According to GGA-PBEsol, VGaF3 [Pm-3m] has an atomic volume of 13.5 Å3/atom. At the r²SCAN+D3(BJ) level, NbOBrI2 [C2/m] (+1% biaxial strain in (010), no Poisson relaxation) shows a mean nearest-neighbour distance of 2.377 Å, a shortest Nb nearest-neighbour distance of 1.929 Å and a d_max from Nb to its first coordination shell of 1.929 Å. At the r²SCAN level, MgZrCoRh [P-42m] (in the unit cell of MgZrRuRh) shows a second-order elastic constant C33 of 198.8 GPa, a second-order elastic constant C44 of 61.65 GPa, a Poisson's ratio (Voigt–Reuss–Hill average) of 0.287, a polycrystalline longitudinal sound velocity of 5.284 km s⁻¹, a polycrystalline shear wave velocity of 2.889 km s⁻¹ and an elastic-constant Debye temperature T_D of 380.0 K. According to r²SCAN, InAsSSe2 [P3m1] (remark: doubtful) has a reciprocal of the direction-averaged inverse hole effective mass of 0.567 m0. At the DD-r²SCANH level, α-tetrathiafulvalene (C6H4S4) [P21/c] shows a calculated bandgap energy of 3.08 eV. At the TM level, GeSi5C5Sn [Pmm2] (remark: doubtful: it includes the strain energy of another functional's geometry) shows a ΔH_f of 0.09 eV atom⁻¹. According to GGA-PBEsol, MnGa2BiO8 [Cmmm] has a polycrystalline longitudinal sound velocity of 6.563 km s⁻¹, a polycrystalline shear wave velocity of 3.439 km s⁻¹ and an elastic-constant Debye temperature T_D of 520.9 K. At the LDA level, CaZnCdSeO6 [R3] shows a reciprocal of the direction-averaged inverse hole effective mass of 3.973 m0. According to r²SCAN, CsInAs [C2/m] has an atomic volume of 36.0 Å3/atom. At the HSE level, ordered AlP0.625As0.375 [Amm2] (Amm2 ordering, 54% unlike pairs) shows an atomic volume of 21.4 Å3/atom. At the HSE level, SrCaCd4Al4N8 [P1] (on the lattice of SrCaMg4Al4N8) shows a calculated smallest direct gap of 2.217 eV. According to HSE, SrAg2Pt [Cmcm] has an atomic volume of 22.6 Å3/atom. At the RPA@r²SCAN level, Li2TaO3 [C2/m] (C2/m ordered phase) shows a ΔH_f of -2.56 eV atom⁻¹. According to r²SCAN+SOC, HfMn2Zn3 [P4/mmm] (remark: not the ground state) has a magnetization M of 1.23 μB per atom. According to rMS-RPBEl, YFeGa [P4/nmm] ((110)-plane biaxial strain: +1%) has a calculated bandgap energy of 0.00 eV. According to GGA-PBEsol, CuAl2-type dimolybdenum boride has an atomic volume of 11.9 Å3/atom. As measured, it has a volume of 12.15 Å³/atom (diffraction). At the GGA-PBEsol level, Pb2ZnGe2O7 [P-421m] (at 3 GPa) shows an atomic volume of 14.6 Å3/atom. According to LDA, B2 RuGa [Pm-3m] ((001)-plane biaxial strain: +0.75%) has a N(E) within ~0.2 eV of E_F of 0.901 states/eV per atom and an average v_F of 4.825 10⁵ m/s. At the GGA-PBEsol level, ordered Sn0.5Si0.25Ge0.25O2 [Pmma] shows a calculated bandgap energy of 1.49 eV. At the r²SCAN level, TiVCN [R3m] shows a N(E) within ~0.2 eV of E_F of 0.416 states/eV per atom and an average v_F of 4.316 10⁵ m/s. According to GGA-PBEsol, Cu2ZnSnS4 [Fmm2] has an atomic volume of 19.4 Å3/atom. When Cu2ZnSnS4 (I-4) is measured, the volume is 20.02 Å³/atom (293 K, diffraction). According to r²SCAN, CrFePt6 [P4/mmm] ((110)-plane biaxial strain: -0.8%) has a strain perpendicular to the (110) plane of 0.941 %. At the LDA level, FePtF6 [R-3] shows a magnetization M of 0.50 μB per atom. According to HSE, ZrNi5As [P4/mmm] has a N(E) within ~0.2 eV of E_F of 0.297 states/eV per atom. According to r²SCAN, Hf5RhRu4 [P4/mmm] (+2% biaxial strain in (001), no Poisson relaxation) has a mean nearest-neighbour distance of 2.825 Å, a shortest Rh nearest-neighbour distance of 2.835 Å and a d_max from Rh to its first coordination shell of 2.835 Å. At the r²SCAN level, ordered Si0.5Ge0.1Sn0.4 [R3m] ((10-10)-plane biaxial strain: -0.5%) shows a N(E) within ~0.2 eV of E_F of 0.020 states/eV per atom, an elastic strain energy of 0.633 meV per atom and a mean in-plane stress (negative in compression) of -0.727 GPa. At the GGA-PBEsol level, LiCd2GaTe4 [I-4] shows an average electron effective mass of 0.11 m0. At the HSE06+D3(BJ) level, HfZrPtS6 [P3m1] shows a calculated bandgap energy of 1.29 eV. At the r²SCAN+D3(BJ) level, CO2 [Pa-3] (remark: doubtful) shows a reciprocal of the direction-averaged inverse hole effective mass of 4.487 m0. According to TPSS, In4Al2N5Sb [P3m1] has a N(E) within ~0.4 eV of E_F of 0.135 states/eV per atom. According to r²SCAN, Cs2NaVClF5 [I4mm] (AFM, alternating (110) planes) has a largest single-site spin moment (m_max) of 1.852 Bohr magnetons. At the PET-MAD-S 1.6 (machine-learned potential) level, Zr3Au2 [I4/mmm] shows a Hill-averaged shear modulus G_H of 41.76 GPa, a VRH Young's modulus of 110.3 GPa, a second-order elastic constant C11 of 125.1 GPa, a second-order elastic constant C12 of 90.69 GPa, a second-order elastic constant C13 of 88.60 GPa and a second-order elastic constant C33 of 136.0 GPa.